Calculated properties

Q: What does r²SCAN give for monoclinic Mo₂WIr₃AlGe₂ (space group Pm, No. 6)?
A: The density is 13.89 g/cm³, the mean distance to the nearest neighbour is 2.484 Å, the lattice constant a is 6.349 Å, the lattice constant b is 3.850 Å, the lattice constant c is 6.352 Å and the β of the conventional cell is 120.0 °.

Task: estimate the r²SCAN result for monoclinic HgSnZn₂Te₄ (space group C2/m, No. 12).
Answer: density 7.478 g/cm³, mean distance to the nearest neighbour 2.878 Å, lattice constant a 14.15 Å, lattice constant b 4.210 Å, lattice constant c 7.273 Å and β of the conventional cell 100.1 °

Task: estimate the r²SCAN result for trigonal In₃Al₃Sb₂As₄ (space group P3m1, No. 156).
Answer: density 4.819 g/cm³, mean distance to the nearest neighbour 2.570 Å, lattice constant a 4.287 Å, lattice constant c 20.98 Å and mean distance from the Sb site to its 4 nearest neighbours 2.671 Å

Q: What does GGA-PBEsol give for monoclinic KLu₂NbO₆ (space group P2₁/c, No. 14)?
A: The density is 7.015 g/cm³, the mean distance to the nearest neighbour is 2.054 Å, the lattice constant a is 5.405 Å, the lattice constant b is 5.508 Å, the lattice constant c is 10.36 Å and the β of the conventional cell is 117.5 °.

Task: estimate the r²SCAN result for Ag2O (space group Pnma).
Answer: density 8.886 g/cm³, mean distance to the nearest neighbour 2.313 Å, lattice constant a 6.986 Å, lattice constant b 3.076 Å, lattice constant c 8.061 Å and mean distance from the Ag site to its first shell of neighbours 2.455 Å
In experiments on Ag2O (cubic, Pn-3m), the density is 7.22 g/cm³ (298 K).

Task: estimate the HSE result for rhombohedral PbHg₃Te₄ (space group R3m, No. 160).
Answer: density 7.163 g/cm³, mean distance to the nearest neighbour 2.875 Å, lattice constant a 4.658 Å, lattice constant c 48.82 Å and mean distance from the Hg site to its 4 nearest neighbours 2.851 Å

Q: What does GGA-PBEsol give for ZrMn2Cd3 (space group P4/mmm)?
A: The density is 8.266 g/cm³, the mean distance to the nearest neighbour is 2.830 Å, the lattice constant a is 3.165 Å, the lattice constant c is 10.80 Å and the mean distance from the Cd site to its first shell of neighbours is 3.008 Å.

Task: estimate the HSE result for Cu2CdGeSeS3 (space group P1) (P1 order with 50% unlike pairs).
Answer: density 4.844 g/cm³, mean distance to the nearest neighbour 2.313 Å, lattice constant a 6.682 Å, lattice constant b 6.701 Å and lattice constant c 7.869 Å

Task: estimate the GGA-PBEsol result for FePt6Ag (space group P4/mmm).
Answer: density 18.73 g/cm³, mean distance to the nearest neighbour 2.712 Å, lattice constant a 3.900 Å, lattice constant c 7.774 Å and mean distance from the Ag site to its 12 nearest neighbours 2.793 Å

Task: estimate the r²SCAN result for tetragonal Zn₃Mg₂S₄Se (space group I4̄m2, No. 119).
Answer: density 3.518 g/cm³, mean distance to the nearest neighbour 2.386 Å, lattice constant a 3.911 Å, lattice constant c 27.89 Å and mean distance from the Mg site to its 4 nearest neighbours 2.482 Å

Task: estimate the r²SCAN result for monoclinic Li₂CuBiS₄ (space group Pc, No. 7).
Answer: density 3.953 g/cm³, mean distance to the nearest neighbour 2.345 Å, lattice constant a 6.458 Å, lattice constant b 6.799 Å, lattice constant c 10.22 Å and β of the conventional cell 129.1 °

Task: estimate the r²SCAN result for tetragonal Y₁₂TlSn₃ (space group P4/mmm, No. 123).
Answer: density 5.961 g/cm³, mean distance to the nearest neighbour 3.410 Å, lattice constant a 4.842 Å, lattice constant c 19.34 Å and mean distance from the Tl site to its 12 nearest neighbours 3.438 Å

Task: estimate the GGA-PBEsol result for monoclinic germanium(IV) oxide (GeO₂) (space group P2₁/c, No. 14).
Answer: density 4.084 g/cm³, mean distance to the nearest neighbour 1.746 Å, lattice constant a 9.111 Å, lattice constant b 8.198 Å, lattice constant c 9.115 Å and β of the conventional cell 91.40 °
When GeO2 (rutile, P42/mnm) is measured, the density is 6.2777 g/cm³ (298 K, X-ray density).

Q: What does r²SCAN+D3(BJ) give for Sn3S4Te2 (space group P3m1)?
A: The density is 5.322 g/cm³, the mean distance to the nearest neighbour is 2.761 Å, the lattice constant a is 3.619 Å, the lattice constant c is 20.34 Å and the mean distance from the Sn site to its 6 nearest neighbours is 2.762 Å.

Q: What does r²SCAN give for VSi2 (space group I4/mmm)?
A: The density is 4.717 g/cm³, the mean distance to the nearest neighbour is 2.548 Å, the lattice constant a is 3.120 Å, the lattice constant c is 7.745 Å and the shortest distance from V to another atom is 2.548 Å.
Measurements on VSi2 (hexagonal, P6222) find a density of 4.7 g/cm³.

Task: estimate the r²SCAN result for tetragonal TaW₂Mo₁₃ (space group P4/mmm, No. 123).
Answer: density 11.81 g/cm³, mean distance to the nearest neighbour 2.730 Å, lattice constant a 6.321 Å, lattice constant c 6.321 Å and mean distance from the W site to its 8 nearest neighbours 2.733 Å

Q: What does GGA-PBEsol give for trigonal Cs₂SO₃ (space group P3̄m1, No. 164)?
A: The density is 4.158 g/cm³, the mean distance to the nearest neighbour is 2.070 Å, the lattice constant a is 6.405 Å, the lattice constant c is 7.776 Å and the mean distance from the S site to its 3 nearest neighbours is 1.540 Å.

Q: What does GGA-PBEsol give for rhombohedral Cs₄CrGeBr₁₂ (space group R3̄m, No. 166)?
A: The density is 4.533 g/cm³, the mean distance to the nearest neighbour is 2.751 Å, the lattice constant a is 7.475 Å, the lattice constant c is 36.68 Å and the mean distance from the Ge site to its 6 nearest neighbours is 2.493 Å.

Q: What does GGA-PBEsol give for VSe2 (space group P42/mnm)?
A: The density is 5.907 g/cm³, the mean distance to the nearest neighbour is 2.405 Å, the lattice constant a is 5.975 Å, the lattice constant c is 3.290 Å and the mean distance from the Se site to its 3 nearest neighbours is 2.427 Å.

Q: What does GGA-PBEsol give for monoclinic sodium sulfhydrate (NaHS) (space group P2₁/m, No. 11)?
A: The density is 1.871 g/cm³, the mean distance to the nearest neighbour is 1.774 Å, the lattice constant a is 3.815 Å, the lattice constant b is 4.506 Å, the lattice constant c is 5.869 Å and the β of the conventional cell is 99.50 °.
Experimentally, it has a = 3.916, b = 4.454, c = 5.938 Å (4 K, neutron powder diffraction, on the paper's own axes). Experimentally, NaHS (R-3m) has a density of 1.79 g/cm³ (298 K).

Task: estimate the HSE result for tetragonal RbKMgSnTe₄ (space group P422, No. 89).
Answer: density 4.458 g/cm³, mean distance to the nearest neighbour 3.009 Å, lattice constant a 8.868 Å and lattice constant c 7.370 Å

Q: What does GGA-PBEsol give for Ce2Pt4ZnPb3 (space group P-4m2)?
A: The density is 13.41 g/cm³, the mean distance to the nearest neighbour is 2.786 Å, the lattice constant a is 4.197 Å, the lattice constant c is 12.29 Å and the mean distance from the Pb site to its first shell of neighbours is 2.713 Å.

Q: What does r²SCAN give for orthorhombic Nb₂WVSe₈ (space group Cmmm, No. 65)?
A: The density is 6.406 g/cm³, the mean distance to the nearest neighbour is 2.516 Å, the lattice constant a is 8.774 Å, the lattice constant b is 8.813 Å, the lattice constant c is 7.055 Å and the mean distance from the Se site to its 3 nearest neighbours is 2.546 Å.

Q: What does r²SCAN give for In2Al5N6As (space group R3m)?
A: The density is 4.691 g/cm³, the mean distance to the nearest neighbour is 1.943 Å, the lattice constant a is 3.306 Å, the lattice constant c is 58.74 Å and the mean distance from the N site to its 4 nearest neighbours is 2.004 Å.

Q: What does GGA-PBEsol give for monoclinic Li₂Ga₂Se₃Te (space group C2, No. 5)?
A: The density is 4.390 g/cm³, the mean distance to the nearest neighbour is 2.467 Å, the lattice constant a is 12.41 Å, the lattice constant b is 5.896 Å, the lattice constant c is 6.040 Å and the β of the conventional cell is 117.6 °.

Q: What does r²SCAN give for tetragonal SrPbIn₂Al₂Te₈ (space group P422, No. 89)?
A: The density is 5.381 g/cm³, the mean distance to the nearest neighbour is 2.791 Å, the lattice constant a is 8.361 Å, the lattice constant c is 7.060 Å and the mean distance from the Pb site to its 8 nearest neighbours is 3.460 Å.

Task: estimate the r²SCAN+rVV10 result for trigonal W₂Ti₂S₅Se₃ (space group P3m1, No. 156).
Answer: density 6.043 g/cm³, mean distance to the nearest neighbour 2.458 Å, lattice constant a 3.360 Å, lattice constant c 24.19 Å and mean distance from the Ti site to its 6 nearest neighbours 2.437 Å

Task: estimate the r²SCAN result for orthorhombic ScMnGe (space group Pnma, No. 62) (remark: not the ground state).
Answer: density 5.424 g/cm³, mean distance to the nearest neighbour 2.654 Å, lattice constant a 6.815 Å, lattice constant b 3.901 Å, lattice constant c 7.946 Å and shortest distance from Mn to another atom 2.575 Å

Q: What does GGA-PBEsol give for trigonal Cu₅Co₇ (space group P3m1, No. 156)?
A: The density is 9.366 g/cm³, the mean distance to the nearest neighbour is 2.441 Å, the lattice constant a is 2.466 Å and the mean distance from the Cu site to its 12 nearest neighbours is 2.496 Å.

Q: What does r²SCAN give for trigonal Rb₂Sn₂PBi (space group P3m1, No. 156)?
A: The density is 4.939 g/cm³, the mean distance to the nearest neighbour is 3.080 Å, the lattice constant a is 4.322 Å, the lattice constant c is 13.47 Å and the mean distance from the P site to its 3 nearest neighbours is 2.748 Å.

Task: estimate the GGA-PBEsol result for monoclinic C₄H₇I₂NSe₂ (space group Cc, No. 9).
Answer: density 3.202 g/cm³, mean distance to the nearest neighbour 1.443 Å, lattice constant a 16.74 Å, lattice constant b 5.981 Å, lattice constant c 12.73 Å and β of the conventional cell 128.5 °

Q: What does r²SCAN give for In2GeS (space group Cm)?
A: The density is 4.917 g/cm³ and the mean distance to the nearest neighbour is 2.609 Å.